First-principles data

r²SCAN+SOC predicts that hexagonal TaMoN2 (space group P-6m2) (constrained to the VMoN2 lattice) has a D(E) averaged from about 0.2 eV below to about 0.2 eV above E_F of 0.330 states/eV per atom.
PBE predicts that Sc2PC2 (space group I4/mmm) has a ΔH_f of -0.48 eV/atom.
PET-OMAD-S (machine-learned potential) predicts that tetragonal Hf2Au (space group I4/mmm) has a softest optical mode frequency at q = 0 (negative if unstable) of 83.53 cm-1.
MEAM (force field) predicts that fcc Ir (space group Fm-3m) (pressurized to 7.5 GPa) has a cell volume per atom of 13.9 A^3/atom. Experiment gives Ir (Fm-3m) at ambient pressure a volume of 14.15 Å³/atom (diffraction).